Formula & Symmetry & System & Method & Remark & Result & observed \\
\hline
Cd6 S5 Se1 & C222 & P_S defect (site 2 of 3), 1 in 10 & r2SCAN & - & lattice constant a 5.881 Å; lattice constant b 18.04 Å; lattice constant c 5.867 Å; mean distance from the doped site to its 4 nearest neighbours 2.518 Å; change in volume per atom 0.004 % & - \\
K4Ru2OCl10 & I4/mmm & Se substituting for Cl (1-fold site), 1 in 20 & HSE06 & - & calculated widest gap near the Fermi level 1.488 eV; calculated gap between filled and empty levels 1.488 eV; net spin moment of the cell 1 μB; largest spin moment on one atom 1.080 μB & - \\
Ag2SnSe3 & Fdd2 & (010) surface, 6.4 Å film & HSE06 & - & electron affinity 5.01 eV & - \\
Ti2CuH2 & I4/mmm & - & PBEsol & - & elastic constant C33 169.6 GPa; elastic constant C44 46.51 GPa; Poisson's ratio (Hill average) 0.415 & - \\
Rh3AlPt23 & Imm2 & - & r2SCAN & - & lattice constant a 8.314 Å; lattice constant b 11.75 Å; lattice constant c 8.313 Å & - \\
Cu2In & Fd-3m & Ga substituting for In, 1 in 8 & r2SCAN & - & lattice constant a 7.026 Å; mean distance from the doped site to its 16 nearest neighbours 2.920 Å; change in volume per atom -1.281 % & - \\
In1 P1 Sr1 & P3m1 & neutral V_P defect, 27-atom cell & HSE06 & doubtful & net spin moment of the cell 0.250 μB; largest spin moment on one atom 0.013 μB & - \\
Ac1 Cs1 S2 & R-3m & (11-20) slab, 8.9 Å film & r2SCAN & - & ionization potential 4.24 eV & - \\
Ag1 Cu2 Pt1 & P4/mmm & (110) slab, 3.9 Å film & r2SCAN & doubtful & work function 5.03 eV & - \\
CdGa5Al5O16 & Cm & neutral O vacancy (site 8 of 12), 27-atom cell, from the pure elements & PBEsol & - & defect formation energy 5.11 eV & - \\
As1 In3 N2 & P3m1 & Sn_In defect (site 1 of 6), 1 in 18 & r2SCAN & - & substitution energy 0.40 eV & - \\
Ga1 Si1 Sr1 & I4₁md & neutral V_Ga defect, 30-atom cell & r2SCAN+D3(BJ)-ATM & - & density of states within about 0.4 eV of the Fermi level 0.387 states/eV per atom & - \\
GdIr2Si2 & I4/mmm & - & HSE06 & not the ground state & density of states within about 0.2 eV of the Fermi level 0.248 states/eV per atom; spin polarisation near the Fermi level 11.61 %; largest spin moment on one atom 7.102 μB & - \\
B2 C1 Ce1 Ir2 & I4/mmm & - & r2SCAN & - & lattice constant a 3.852 Å; lattice constant c 10.30 Å; density 12.13 g/cm³; mean distance to the nearest neighbour 1.945 Å; mean distance from Ir to its 4 nearest neighbours 2.198 Å & a = 3.849, c = 10.357 Å (diffraction) \\
mu-Nb₆Ni₇ & - & - & HISS & - & density of states within about 0.4 eV of the Fermi level 0.794 states/eV per atom & - \\
Ga8 Se5 Te3 & - & As_Se defect (site 1 of 5) in a sheet, 20% As & PBEsol & - & calculated widest gap near the Fermi level 1.016 eV; calculated gap between filled and empty levels 0.000 eV & - \\
N6 Nb5 Zr1 & R32 & neutral Nb_Zr defect, 48-atom cell & mBEEF & - & density of states within about 0.4 eV of the Fermi level 0.273 states/eV per atom & - \\
Cu2 Ni5 Ti1 & I4/mmm & (100) slab, 9.0 Å film & PBEsol & - & density of states within about 0.2 eV of the Fermi level 0.817 states/eV per atom & - \\
NaFeP & P4/nmm & (101) surface, 16.4 Å film & optPBE-vdW & - & work function 4.19 eV & - \\
H1 I2 La1 & Cmcm & - & HSE06+D3 & - & calculated band gap 4.09 eV & - \\
Co1 Mo1 Ni2 Si5 & I-4m2 & (100) slab, 7.5 Å film & r2SCAN & - & surface energy 1.81 J/m² & - \\
Sb1 Se8 V4 & F-43m & (001) slab, 10.2 Å film & PBEsol+DMFT & - & largest lasting moment of a d shell in the paramagnet 2.280 μB; largest instantaneous moment of a d shell 2.660 μB & - \\
In1 Zr3 & - & (0001)-oriented film, about 10 Å thick, with Pb for the outermost In & r2SCAN & - & work function 4.11 eV & - \\
Co1 Rh1 & I4₁/amd & (101) slab, 13.0 Å film & PBEsol & - & net moment 1.00 μB per atom & - \\